Computed values

orthorhombic LaIrS$_3$ (#62) by r2SCAN meta-GGA → formation energy from the elements -1.50 eV/atom
monoclinic (AsF$_5$)$_{15}$(COF$_4$) (#8) by HSE06 hybrid DFT → calculated bandgap energy 5.62 eV
trigonal LiLaTe$_2$ (#156) by r²SCAN+rVV10 → V/N 34.5 Å3/atom
(0001) rhombohedral SrHf(BO$_3$)$_2$ surface (#148) by r2SCAN meta-GGA → surface energy γ 0.89 J/m²
Be2SnGe2As2Te (P-4m2) by G₀W₀@r²SCAN (with r²SCAN's spin-orbit coupling added) → calculated G0W0+SOC direct band gap 0.53 eV, lowest direct bandgap relative to the fundamental bandgap (one-shot GW with spin-orbit interaction) 0.00 eV
tetragonal Y$_2$TeO$_6$ (#136) by r2SCAN meta-GGA → total magnetic moment per atom 0.00 Bohr magnetons per atom
La3Cu3Sb4 (I-43d) by r2SCAN meta-GGA → total magnetic moment per atom 0.00 Bohr magnetons per atom
orthorhombic B$_5$CN$_4$ (#51) by r2SCAN meta-GGA → shear modulus G 375 GPa, E-modulus 841 GPa
ThZrO4 (P21) by HSE06 hybrid DFT → calculated minimum direct band gap 5.80 eV
Mg2Sn5Te8 (P-3m1) by r2SCAN meta-GGA → density 5.50 g/cm^3, energy above the lowest-energy combination of other phases 31 meV/atom, cohesive energy (E$_{coh}$) 2.96 eV/atom, N(E$_F$) 0.29 per eV per atom
cubic Sc$_4$BiAs$_3$ (#221) by r²SCAN+rVV10 → V/N 22.0 Å3/atom
hexagonal Ba$_3$Ir$_2$O$_9$ (#194) by r2SCAN meta-GGA → V/N 15.3 Å3/atom
monoclinic Ag$_7$CdIn$_4$ (#12) by r2SCAN meta-GGA → bulk modulus K 77 GPa
hexagonal Mn$_2$Co$_5$Ir$_9$ (#187) by r2SCAN meta-GGA → density 16.77 g/cm^3, energy above the lowest-energy combination of other phases 100 meV/atom, cohesive energy (E$_{coh}$) 5.92 eV/atom, N(E$_F$) 0.76 per eV per atom
(1 0 1) monoclinic Ag$_{11}$Be$_2$Al$_{11}$Te$_{24}$ surface (#5) by r2SCAN meta-GGA → surface energy γ 0.45 J/m²
monoclinic AgAuSe$_4$ (#11) by r²SCAN+rVV10 → V/N 23.3 Å3/atom
monoclinic Sr$_4$Ru$_7$Sb$_8$ (#12) by SCAN → density 7.71 g/cm^3, N(E$_F$) 0.36 per eV per atom
Ce2Y (P6/mmm) by r2SCAN meta-GGA → density 6.47 g/cm^3, cohesive energy (E$_{coh}$) 3.95 eV/atom, N(E$_F$) 1.504 per eV per atom
RbK5Si12O27 (P321) by r²SCAN+rVV10 → formation energy from the elements -2.83 eV/atom
tetragonal BaAg$_2$O$_4$ (#88), elements: metals by r2SCAN meta-GGA → lowest antisite pair formation energy 4.55 eV
trigonal Ca$_4$Bi$_9$CdSbO$_{30}$ (#143) by r²SCAN+rVV10 → V/N 14.3 Å3/atom
hexagonal Na$_2$O$_2$ (#189) by DFT (PBEsol) → calculated minimum direct band gap 2.34 eV
Eu6TeO12 (R-3), (0001) surface, on: cation by r2SCAN meta-GGA → OH adsorption energy at a metal or metalloid cation site 0.48 eV
(1 1 2) tetragonal Sr$_4$Ga$_2$HfWO$_{12}$ surface (#83) by r2SCAN meta-GGA → surface energy γ 1.51 J/m²
tetragonal SrTh$_{13}$RuS$_{13}$ (#123) by r2SCAN meta-GGA → V/N 23.7 Å3/atom
(1 1 0) orthorhombic Ga$_3$BAs$_4$ surface (#31) by r2SCAN meta-GGA → surface energy γ 0.66 J/m²
Ti2IrIn (I4/mmm) by r2SCAN meta-GGA → shear modulus G 48 GPa, E-modulus 130 GPa
WZnAl2 (I4/mmm) by r²SCAN+rVV10 → V/N 14.5 Å3/atom
BaC3F (P-3m1) by r2SCAN meta-GGA → density 4.45 g/cm^3, energy above the lowest-energy combination of other phases 42 meV/atom, cohesive energy (E$_{coh}$) 6.46 eV/atom, N(E$_F$) 0.16 per eV per atom
CNAS (Ca$_3$Al$_3$NbSi$_2$O$_{14}$) by an estimate of Ce³⁺'s light (r²SCAN+U ΔSCF and a learned potential's force constants, scaled to measurement) → estimated Ce³⁺ 5d–4f photoluminescence (PL) energy 3.27 eV
(1 0 0) monoclinic GaMoO$_2$ surface (#13) by r2SCAN meta-GGA → E$_{ad}$ of H using r²SCAN 1.31 eV
(0 1 2) orthorhombic Nb$_8$O surface (#69) by r2SCAN meta-GGA → surface energy γ 2.20 J/m²